DFT results

Task: estimate the CAM-B3LYP result for Sb at the Ge position in rhombohedral MgSc2GeO6 (R3, #146) (25% Sb) (remark: doubtful).
Answer: calculated widest gap near the Fermi level 4.214 eV

Task: estimate the MS0 result for Bi at the Sb position in rhombohedral KLi2Sb (R3m, #160) (1 in 8).
Answer: calculated widest gap near the Fermi level 0.764 eV and calculated gap between filled and empty levels 0.764 eV

Task: estimate the HSE06 result for a neutral Zn vacancy (site 4 of 5) in monoclinic CdZn5SSe5 (Cm, #8) (36-atom cell).
Answer: calculated widest gap near the Fermi level 2.207 eV and calculated gap between filled and empty levels 0.000 eV

Q: What does HSE06+D3(BJ) give for CuSiO3 (Pmma) (remark: not the ground state; doubtful)?
A: The calculated widest gap near the Fermi level is 3.804 eV.
As measured, CuSiO3 (dehydrated dioptase, R-3) has a band gap of 3.52 eV (powder, 300 K, UV-VIS reflectance).

Q: What does HSE03 give for hexagonal KBaSb (P63/mmc, #194)?
A: The calculated widest gap near the Fermi level is 0.688 eV and the calculated gap between filled and empty levels is 0.688 eV.

Task: estimate the HSE06 result for Mo at the Pd position (site 3 of 3) in tetragonal PdS (1 in 16).
Answer: calculated widest gap near the Fermi level 0.266 eV, calculated gap between filled and empty levels 0.266 eV, net spin moment of the cell 4 μB and largest spin moment on one atom 2.651 μB
Measurements on PdS (P42/m) find a band gap of 1.6 eV (approximate, n-type).

Task: estimate the DSH result for BaUSi2O8 (Cmcm).
Answer: calculated widest gap near the Fermi level 7.254 eV and calculated gap between filled and empty levels 7.254 eV

Q: What does HSE06 give for a neutral At vacancy in cubic Cs2NaLuAt6 (Fm-3m, #225) (30-atom cell)?
A: The calculated widest gap near the Fermi level is 1.927 eV, the calculated gap between filled and empty levels is 0.663 eV, the net spin moment of the cell is 1 μB and the largest spin moment on one atom is 0.140 μB.

Q: What does r2SCAN give for Cd substituting for Au in Rb4Au2SbBi (Amm2) (1 in 8)?
A: The calculated widest gap near the Fermi level is 1.000 eV and the calculated gap between filled and empty levels is 0.000 eV.

Q: What does HSE06 give for monoclinic Cu2ZnSiS4 (Pc, #7)?
A: The calculated widest gap near the Fermi level is 3.092 eV and the calculated gap between filled and empty levels is 3.092 eV.
Experimentally, Cu2ZnSiS4 (wurtz-stannite, Pmn21) has a band gap of 3.1 eV (indirect, E parallel to c, extrapolated to 0 K).

Task: estimate the WC result for K3Ta2NbO9 (Cmmm).
Answer: calculated widest gap near the Fermi level 1.744 eV and calculated gap between filled and empty levels 1.744 eV

Q: What does r2SCAN+rVV10 give for Rh at the Zr position in c-Zr3N4 (I-43d, #220) (1 in 12)?
A: The calculated widest gap near the Fermi level is 0.746 eV and the calculated gap between filled and empty levels is 0.000 eV.
As measured, undoped Zr3N4 (cubic (c-Zr3N4), I-43d) has a band gap of 1.6 eV.

Task: estimate the HSE06 result for K at the La position in La2Sn2O7 pyrochlore (1 in 8).
Answer: calculated widest gap near the Fermi level 2.812 eV, calculated gap between filled and empty levels 1.031 eV, net spin moment of the cell 2 μB and largest spin moment on one atom 0.471 μB
In the lab, undoped La2Sn2O7 (pyrochlore, Fd-3m) shows a band gap of 4.5 eV.

Q: What does RS-DDH give for UCdO4 (R-3m)?
A: The calculated widest gap near the Fermi level is 3.515 eV and the calculated gap between filled and empty levels is 3.515 eV.

Task: estimate the HSE06 result for S at the O position in tetragonal scheelite BiVO4 (6.25% S).
Answer: calculated widest gap near the Fermi level 2.841 eV and calculated gap between filled and empty levels 2.841 eV

Q: What does LDA+U give for a neutral O vacancy in rhombohedral HNiOF (R3m, #160) (28-atom cell)?
A: The calculated widest gap near the Fermi level is 2.557 eV and the calculated gap between filled and empty levels is 2.557 eV.

Task: estimate the HSE06 result for cubic TaRhCuGa (F-43m, #216).
Answer: calculated widest gap near the Fermi level 0.438 eV and calculated gap between filled and empty levels 0.438 eV

Q: What does evGW0@r2SCAN give for monoclinic Rb2CaZn2S4 (C2/m, #12)?
A: The calculated widest gap near the Fermi level is 4.202 eV and the calculated gap between filled and empty levels is 4.202 eV.

Task: estimate the PBEsol result for N substituting for O in CaCoC2O6 (R-3) (1 in 24) (remark: doubtful).
Answer: calculated widest gap near the Fermi level 0.868 eV

Task: estimate the HSE06 result for Pb at the Sn position (next to 1 Ge and 3 Si) in triclinic ordered Si0.5Ge0.1875Sn0.3125 (P1, #1) (1 in 10).
Answer: calculated widest gap near the Fermi level 0.591 eV and calculated gap between filled and empty levels 0.591 eV

Task: estimate the r2SCANh result for a neutral Hf vacancy (site 4 of 4) in Hf4S5Te3 (Pm) (24-atom cell).
Answer: calculated widest gap near the Fermi level 0.816 eV and calculated gap between filled and empty levels 0.816 eV

Task: estimate the r2SCAN-L result for monoclinic In2Ga2Se3Te (Pm, #6).
Answer: calculated widest gap near the Fermi level 0.609 eV and calculated gap between filled and empty levels 0.609 eV

Task: estimate the evGW0@r2SCAN result for H at the O position (5-fold site) in orthorhombic YAlO3 (8.33% H).
Answer: calculated widest gap near the Fermi level 4.520 eV and calculated gap between filled and empty levels 2.012 eV

Q: What does PBEsol give for As at the Se position in orthorhombic CdZnSSe (Pmn21, #31) (1 in 8)?
A: The calculated widest gap near the Fermi level is 0.951 eV and the calculated gap between filled and empty levels is 0.000 eV.
In the lab, Cd0.5Zn0.5S0.5Se0.5 (wurtzite, P63mc) shows a band gap of 2.43 eV (film, 300 K, optical transmission).